PBE0@PBE run on rock salt CaS in Fm-3m finished: calculated lowest direct band-gap energy E_dir = 5.117 eV [measured: smallest direct gap = 5.34 eV (NaCl type, single crystal, 2 K, direct gap at X point)]
PET-OMAD-S (machine-learned potential) run on AgCuAl2 in P2/m finished: cell volume per atom = 14.7 Å3/atom
LDA run on tetragonal BPSe4 in I-4 finished: effective mass of electrons = 0.74 m_0
PBEsol run on antifluorite Rb2S in Fm-3m finished: cell volume per atom = 37.7 Å3/atom [measured: volume = 37.31 Å³/atom (diffraction)]
PET-OMAD-S (machine-learned potential) run on trigonal CdPb2Te3 in P-3m1 finished: G_Hill = 16.97 GPa, VRH Young's modulus = 45.01 GPa, elastic constant C11 = 63.74 GPa, elastic constant C12 = 31.39 GPa, elastic constant C13 = 35.26 GPa, elastic constant C33 = 57.96 GPa
PBEsol run on perovskite KMgF3 in Pm-3m finished: cell volume per atom = 12.7 Å3/atom [measured: volume = 12.67 Å³/atom (diffraction)]
PBEsol run on trigonal C3Si2Ti in P3m1, biaxial ε∥ = -1.5%, (0001) plane finished: calculated bandgap energy = 1.16 eV
r2SCAN+rVV10 run on cubic F2Hg in Fm-3m finished: incompressibility = 111 GPa [measured: bulk modulus = 94.4 GPa (powder, high-pressure X-ray diffraction)]
PBEsol run on rhombohedral PbS2Sn in R-3m finished: cell volume per atom = 24.7 Å3/atom
PBEsol run on Hf4Ni4Sn3Ge in P-43m finished: density ρ = 10.72 g/cm^3, nearest-neighbor distance averaged over all atoms = 2.570 Å, unit-cell parameter a = 5.975 Å, mean separation ⟨d⟩ between tin and its 4 closest neighbors = 2.605 Å, mean separation ⟨d⟩ between germanium and its 4 closest neighbors = 2.535 Å
PET-OMAD-S (machine-learned potential) run on galena (PbS), biaxial ε∥ = +1.5%, (001) plane finished: cell volume per atom = 26.4 Å3/atom [measured: unstrained PbS (Fm-3m): volume = 26.15 Å³/atom (diffraction)]
PBEsol run on L12 Al3Zr in Pm-3m finished: intrinsic resistivity at 300 K = 9.4 μΩ cm [measured: Al3Zr (I4/mmm): resistivity = 17 μΩ cm (293 K)]
PBEsol run on AlB2-type B2Ti in P6/mmm, biaxial ε∥ = +2%, (0001) plane finished: lowest q = 0 optical phonon frequency ν_opt (minus sign if imaginary) = 508.9 cm⁻¹, electronic mean free path at T = 300 K = 43.31 nm
GLLB-SC run on B1 SrTe, (001) in-plane biaxial strain of +1.6%, no out-of-plane cell relaxation finished: calculated lowest direct band-gap energy E_dir = 4.144 eV [measured: unstrained SrTe (Fm-3m): smallest direct gap = 3.6 eV (optical spectroscopy)]
PBEsol run on trigonal BInPSb in P3m1 finished: density ρ = 5.399 g/cm^3, nearest-neighbor distance averaged over all atoms = 2.197 Å, unit-cell parameter a = 3.872 Å, c-axis length = 6.593 Å, mean bond length between the In site and its 3 nearest neighbours = 2.482 Å
PBEsol run on cubic F3NaZn finished: incompressibility = 82 GPa [measured: F3NaZn (Pnma): bulk modulus = 64.98 GPa (powder, synchrotron X-ray diffraction in a diamond anvil cell)]